DFT results

We ran r2SCAN on ordered Ga$_{0.4}$Al$_{0.6}$N (space group I4/mmm) and found that its mean atomic volume is 9 Å3/atom. We ran optB88-vdW on 1T-zirconium diselenide (0.5 GPa) and found that its mean atomic volume is 26 Å3/atom. We ran r2SCAN on Co3 Ni2 Pd1 Pt2 (space group Pmmm) and found that its mean atomic volume is 13 Å3/atom. We ran optPBE-vdW on Ga3 Mg3 Ni2 Pd1 (space group P$\bar{6}$) (under uniaxial strain of -1% in the [11$\bar{2}$0] direction) (remark: doubtful: it relaxed to a cell whose proportions differ from the given one's by over 8%) and found that its mean atomic volume is 16 Å3/atom. When B2 TiAu (5 GPa) is calculated with AM05, the mean atomic volume is 16 Å3/atom. As measured, TiAu (Pm-3m) at ambient pressure has a volume of 17.23 Å³/atom (diffraction). We ran r2SCAN on Bi1 In2 O6 Y1 (space group P$\bar{6}$m2) and found that its mean atomic volume is 15 Å3/atom. We ran PBEsol on ordered Hf$_{0.5}$Ti$_{1.5}$BiP (space group P3m1) and found that its mean atomic volume is 19 Å3/atom. When C2 Hf2 Ti1 W3 (space group P3m1) is calculated with PBEsol, the mean atomic volume is 15 Å3/atom. We ran MACE-MPA-0 (machine-learned potential) on Bi2 Ca1 S4 (space group I422) and found that its mean atomic volume is 26 Å3/atom. We ran PET-MAD-S 1.6+D3(BJ) (machine-learned potential) on C2H4N2Se2 (space group P21/c) (remark: doubtful: it relaxed to a cell whose proportions differ from the given one's by over 8%) and found that its mean atomic volume is 13 Å3/atom. We ran AM05 on Ba1 Co1 La1 Mg2 (space group P4/mmm) and found that its mean atomic volume is 28 Å3/atom. We ran MACE-MPA-0 (machine-learned potential) on ordered Nb$_{0.5}$Ta$_{0.5}$ (space group Cmmm) and found that its mean atomic volume is 18 Å3/atom. When Ga1 O2 Sb1 Se1 (space group P4mm) (biaxially strained by -1.5% in the (001) plane) is calculated with MS2, the mean atomic volume is 16 Å3/atom. When K2ScInO4 (space group P-6m2) (+2% biaxial strain in the (0001) plane) is calculated with PBEsol, the mean atomic volume is 14 Å3/atom. We ran SOGGA on Au4 Ca5 Mg1 (space group P4/mmm) and found that its mean atomic volume is 24 Å3/atom. We ran r²SCAN+D3(BJ) on C8H8O2Te2 (space group P-1) and found that its mean atomic volume is 12 Å3/atom.